DFT results

- Au2In3Sb2 [Fmm2]: r²SCAN computed bandgap energy 0.00 eV
- CsGaSe3 [Cc, No. 9], +4.5% shear strain between [100] and [010]: AK13 computed bandgap energy 2.81 eV [measured: CsGaSe3 (P21/c): optical gap 2.17 eV (at an unstated temperature, by diffuse reflectance, on a powder)]